| Compound | Symmetry | System | Functional | Remark | Result | experiment |
|---|---|---|---|---|---|---|
| AgAlSiS4 | I-4 | - | DFT-r2SCAN | - | cell parameter a 5.732 Å; lattice parameter c 9.427 Å; density ρ 3.123 g cm⁻³; mean distance to the closest neighbouring atom 2.212 Å; shortest Si–X distance (X in the first shell) 2.134 Å; longest Si bond length in the first coordination shell 2.134 Å | - |
| Mo3Ti | P4/mmm | - | DFT-r2SCAN | without LO-TO splitting | highest phonon wavenumber at q = 0 (without LO–TO splitting) 308 1/cm | - |
| PCl3 | P63 | at 1.5 GPa | HSE06+BSE | - | binding energy E_b of the lowest-energy direct exciton 1.392 eV; energy of the first bright exciton 3.670 eV; refractive index at 589 nm including excitonic effects 1.993 | - |
| BiInO2 | P63/mmc | (11-20)-plane biaxial strain: -2.4% | DFT-r2SCAN | - | density of states within about 0.2 eV of the Fermi energy 0.133 states/eV per atom; half-trace of the in-plane stress tensor (compression negative) -5.272 GPa | - |
| wurtzite CdSe | P63mc | -1% biaxial strain in the (10-10) plane | DFT-PBEsol | - | volume 28.0 A^3/atom | unstrained CdSe (P63mc): volume = 28.05 Å³/atom (diffraction) |
| Pd3Mg2Sb | P-3m1 | (0001)-plane biaxial strain: -1.2% | HSEsol | - | density of states within about 0.2 eV of the Fermi energy 0.289 states/eV per atom; strain energy E_s 3.423 meV/atom; half-trace of the in-plane stress tensor (compression negative) -2.971 GPa | - |
| Pb4S2SeTe | P4mm | +4.5% uniaxial strain along [100] | DFT-r2SCAN | - | strain energy E_s 9.962 meV/atom; uniaxial tensile stress (negative in compression) 2.404 GPa | - |
| GaLa7O12 | P1 | - | DFT-r2SCAN | - | static ε_r 26.1 | - |
| W4TaTi | Cmmm | - | PET-OMAD-S (machine-learned potential) | - | Hill-averaged shear modulus G_H 82.24 GPa; Young's modulus E in the Hill approximation 220.5 GPa; polycrystalline Poisson's ratio ν (Hill average) 0.341; polycrystalline longitudinal elastic wave velocity v_l 4.514 km/s; polycrystalline transverse sound velocity 2.219 km/s; elastic Debye temperature θ_D 294.5 K | - |
| SnZn6O8 | Fm-3m | - | DFT-PBEsol | - | calculated lowest direct band-gap energy E_dir 0.976 eV | - |
| CuNiRuTa | Pmmm | (001)-plane biaxial strain: -1.6% | HISS | without LO-TO splitting | highest phonon wavenumber at q = 0 (without LO–TO splitting) 272 1/cm | - |
| CaAlGa3O7 | P1 | -1% uniaxial strain along [010] | DFT-PBEsol | - | strain energy E_s 0.282 meV/atom; uniaxial tensile stress (negative in compression) -0.686 GPa | - |
| chalcopyrite cadmium tin arsenide | - | (100)-plane biaxial strain: -1.5% | DFT (LDA) | - | volume 26.9 A^3/atom | - |
| Nb2La5O12 | C2/m | - | MACE-MPA-0 (machine-learned potential) | without LO-TO splitting | highest phonon wavenumber at q = 0 (without LO–TO splitting) 615 1/cm | - |
| Al4SiC4 | P63mc | uniaxial [11-20] strain of +2.25%, laterally clamped | DFT-r2SCAN | doubtful: a label or description may not fit the structure that was computed | longest Al bond length in the first coordination shell 2.180 Å | - |
| Al3InSc2N6 | P-3m1 | (0001)-plane biaxial strain: +1.6% | DFT-r2SCAN | - | volume 10.3 A^3/atom | - |
| VTa2B4 | Immm | - | DFT-r2SCAN | - | λ_ep 0.369; electronic mean free path at room temperature 8.475 nm | - |
| AlCu2Ca | R-3m | - | DFT-HSE06 | - | density of states within about 0.2 eV of the Fermi energy 0.351 states/eV per atom; avg. Fermi velocity v_F 8.968 10⁵ m/s | - |
| ZnRb2I3Cl | Immm | - | DFT-r2SCAN | - | effective mass of electrons 0.46 m0 | - |
| Pt2Zn2Sn | P-3m1 | - | SevenNet-0 (machine-learned potential) | - | lowest optical phonon frequency at Γ (imaginary shown as negative) 66.17 1/cm | - |
| Al5GaP5As | Cm | (001)-plane biaxial strain: +1% | r2SCAN+D3(BJ) | - | volume 20.9 A^3/atom | - |
| AgRuY2C | P4/mmm | - | MS-PBEl | - | calculated band gap 0.00 eV | - |
| L12 Rh3Zr | Pm-3m | (111)-plane biaxial strain: +3.6%, cell clamped out of plane | DFT-HSE06 | - | calculated band gap 0.00 eV | - |
| GaZr2Mg | P4/mmm | - | DFT-PBEsol | - | bulk modulus B_0 93 GPa | - |